Within r2SCAN, Al₂Rh₄TiSc [P4/mmm, #123] is found to have a main component V_zz of the EFG tensor at Sc of 0.12 ×10²¹ V/m², an electric field gradient asymmetry η at the scandium nucleus of 0.00, a magnitude of the Sc quadrupole coupling constant of 0.632 MHz, a highest NQR transition frequency for Sc of 0.136 MHz and a main component V_zz of the EFG tensor at Ti of 0.01 ×10²¹ V/m². Al₁₂Mg₁₆Y [R3m, #160] was studied in r2SCAN, where its ω_p equals 3.65 eV, its v_F,rms equals 5.99 ×10⁵ m/s, its resistivity–mean free path product (ρλ) equals 24.3 ×10⁻¹⁶ Ω m², its ω_p,min equals 3.61 eV, its Drude plasma energy (maximum over directions) equals 3.74 eV and its ρ_0λ along the best axis equals 23.8 ×10⁻¹⁶ Ω m². Within r2SCAN, Pd₃Co [Pmm2, #25] is found to have a local magnetic moment on Co of 2.33 μ_B. In the lab, Pd3Co (alloy, Fm-3m) shows an ordered moment of 2 μB (for Co, neutron diffuse scattering). Within r²SCAN+rVV10, Y₂LaK₃Te₆ [C2/m, #12] is found to have a valence-band separation E_v1 − E_v2 of 0.00 eV. PtBaO₂ [Cmcm, #63] was studied in r2SCAN, where its electron effective mass m* equals 0.58 m_0. Within r2SCAN, Pd3Cu2Al [Cmmm] is found to have a free-carrier plasma energy without interband screening of 5.19 eV, a lowest unscreened intraband plasma energy over electric-field directions of 4.84 eV, a LSPR quality factor −ε′/ε″ (λ = 633 nm) of 0.59, a solar absorptance of an opaque sample of 35 %, a T_lum (film thickness 10 nm) of 31 % and a width of the hyperbolic region of 0.00 eV. Al₂Fe₉Ta [P4/mmm, #123] was studied in r2SCAN, where its ω_p equals 2.93 eV, its v_F,rms equals 3.32 ×10⁵ m/s, its resistivity–mean free path product (ρλ) equals 21.6 ×10⁻¹⁶ Ω m², its ω_p,min equals 2.38 eV, its Drude plasma energy (maximum over directions) equals 3.17 eV and its ρ_0λ along the best axis equals 18.6 ×10⁻¹⁶ Ω m². Within r²SCAN+rVV10, BiHgAs [P3m1, #156] is found to have a 5d-projected local density of states at the Fermi level per eV per mercury atom of 0.007, a 6s-projected local density of states at the Fermi level per eV per bismuth atom of 0.033, a 6p-projected local density of states at the Fermi level per eV per bismuth atom of 0.27, a 4s-projected local density of states at the Fermi level per eV per arsenic atom of 0.024 and a 4p-projected local density of states at the Fermi level per eV per arsenic atom of 0.32. Within r2SCAN, Ti₄SiPN₂ [P6̄m2, #187] is found to have a nearest-neighbour Ti–N distance of 2.10 Å, a nearest-neighbour Ti–P distance of 2.48 Å and a nearest-neighbour Ti–Si distance of 2.66 Å. Within r2SCAN, TiYAs₂ [R3̄m, #166] is found to have a mean interband ε″ (800–2500 nm) of 23. NiNb₄B [P4/mcc, #124] was studied in r2SCAN, where its absorptive part of the interband relative permittivity at 0.5 eV equals 107, its absorptive part of the interband relative permittivity at 0.75 eV equals 93, its absorptive part of the interband relative permittivity at 1 eV equals 64, its absorptive part of the interband relative permittivity at 1.25 eV equals 46, its absorptive part of the interband relative permittivity at 1.5 eV equals 36 and its absorptive part of the interband relative permittivity at 2 eV equals 27. Within r2SCAN, Ba2Au2Zn15 [R-3m] is found to have a ρλ product along the least favorable axis of 19.9 ×10⁻¹⁶ Ω m². Within r2SCAN, BaPd4Sn2 [I4/mcm] is found to have a σ_abs/V for a small spherical nanoparticle in water at λ = 400–700 nm of 25 μm²/μm³ and a σ_abs/V for a small spherical nanoparticle in water at λ = 700–1350 nm of 7.0 μm²/μm³. Within r2SCAN, Pt₅Mg₄Sb₄ [R3m, #160] is found to have a N(E_F) with SOC of 0.37 per eV per atom. Within r²SCAN+rVV10, CrTb₈Te₁₃Cl [Cmc2₁, #36] is found to have a μ_Cr (excl. 4f moments) of 3.08 μ_B. Within r²SCAN+rVV10, InBaRbBr₆ [P3̄1c, #163] is found to have an indium 5p occupation number per atom of 1.5, a bromine 4p occupation number per atom of 5.6 and an occupied Br 4p band centre relative to the VBM of -0.98 eV.